| compound | symmetry | case | lab value | method | remark | result |
|---|---|---|---|---|---|---|
| β-GaS | P63/mmc | sheet, 3 layers | GaS (P63/mmc): ionisation energy 6.5 eV | optB86b-vdW | - | ionization potential 6.0 eV |
| orthorhombic FeCo2(001) | Cmcm, No. 63 | 10.2 Å film | - | PBEsol | - | density of states within about 0.2 eV of the Fermi level 1.075 states/eV per atom; spin polarisation near the Fermi level -56.14 %; largest spin moment on one atom 2.671 μB |
| tetragonal HfNi2Si2(100) | I4/mmm, No. 139 | 7.4 Å film | - | PBEsol | - | surface energy 2.5 J/m2 |
| ZrNi | - | film with its surfaces parallel to the (001) planes, about 8 Å thick, with Al for the outermost Ni | - | LDA | - | density of states within about 0.2 eV of the Fermi level 0.921 states/eV per atom |
| trigonal MgCd5O6 | P3m1, No. 156 | - | - | MACE-MPA-0 (machine-learned potential) | - | volume 16 Å³/atom |
| InGaMgO4 | R3m | N substituting for O (next to 3 In and 1 Mg), 6.25% N | - | PBEsol | - | lattice constant a 3.342 Å; lattice constant c 25.47 Å; mean distance from the doped site to its 4 nearest neighbours 2.161 Å; change in volume per atom 0.811 % |
| monoclinic MnNiCl2I2 | Cm, No. 8 | - | - | rev-vdW-DF2 | - | volume 26 Å³/atom |
| SnGe | P3m1 | Sb substituting for Sn (site 2 of 3), 1 in 12 | - | optB88-vdW | - | density of states within about 0.4 eV of the Fermi level 0.171 states/eV per atom |
| monoclinic HfPtS4 | C2/m, No. 12 | freestanding sheet, 1 layer | - | r2SCAN+D3(BJ) | - | electron affinity 5.2 eV |
| hexagonal BN | P-6m2, No. 187 | freestanding sheet, 1 layer | BN (P-6m2): optical gap 5.83 eV (film, 1 layer, UV-vis absorption) | HSE06 | - | calculated band gap 5.6 eV |
| TiH | Fm-3m | neutral H vacancy, 54-atom cell, H-rich | - | PBEsol | - | formation energy 0.9 eV |
| rhombohedral GeTe(11-20) | - | 10.4 Å film | - | PBEsol | - | surface energy 0.4 J/m2 |
| monoclinic SrZn2N2(110) | P2/m, No. 10 | 10.2 Å film | - | PBEsol | - | surface energy 0.2 J/m2 |
| monoclinic PdSe2O5 | C2/c, No. 15 | - | - | PW91 | doubtful: it includes the strain energy of another functional's geometry | formation energy -0.7 eV/atom |
| monoclinic Mn2V2O7 | C2/m, No. 12 | - | - | PBEsol | doubtful: this method may have relaxed the cell to another structure than the given one | mean distance from V to its 4 nearest neighbours 1.753 Å |
| orthorhombic Fe2CoNi | Cmcm, No. 63 | - | - | PET-OMat-S (machine-learned potential) | - | shear modulus (Hill average) 60.48 GPa; Young's modulus (Hill average) 163.1 GPa; Poisson's ratio (Hill average) 0.348; longitudinal speed of sound in a polycrystal 5.589 km/s; transverse speed of sound in a polycrystal 2.696 km/s; elastic Debye temperature 400.4 K |
| C | - | substitutional As impurity (As(C)) in a sheet, 1 in 32 | - | PBEsol | doubtful | work function 4.3 eV |
| Pb3SnSeTe3 | P4/mmm | (110) surface, 12.9 Å film | - | PBE | - | mean distance to the nearest neighbour 3.023 Å; distance between the film's outermost nuclei 9.961 Å; shortest distance between two atoms 2.864 Å |
| CuSnO2 | P4mm | sheet, 3 layers | - | LDA | doubtful | density of states within about 0.2 eV of the Fermi level 0.304 states/eV per atom |
| orthorhombic Cu3SSe2 | Cmcm, No. 63 | P-on-Se substitution (P(Se)), 1 in 12 | - | PBEsol | doubtful: it includes the strain energy of another functional's geometry | substitution energy 0.3 eV |
| orthorhombic SrF2(010) | Pnma, No. 62 | 5.7 Å film | - | LDA | - | calculated band gap 6.1 eV |
| MgZn3O4 | R3m | neutral Zn vacancy (site 3 of 3), 32-atom cell | - | PBE | doubtful: the moment doesn't fit the electron count, so bands are partly filled on this k-mesh | net spin moment of the cell 1.884 μB; largest spin moment on one atom 0.361 μB |
| tetragonal BaSrTiO4 | I4mm, No. 107 | neutral Ba-site vacancy (V(Ba)), 35-atom cell, from the pure elements | - | PBEsol | - | formation energy 8.1 eV |
| Ti2GeSi3 | C2 | (100) surface, 4.2 Å film | - | PBEsol | - | surface energy 1.7 J/m2 |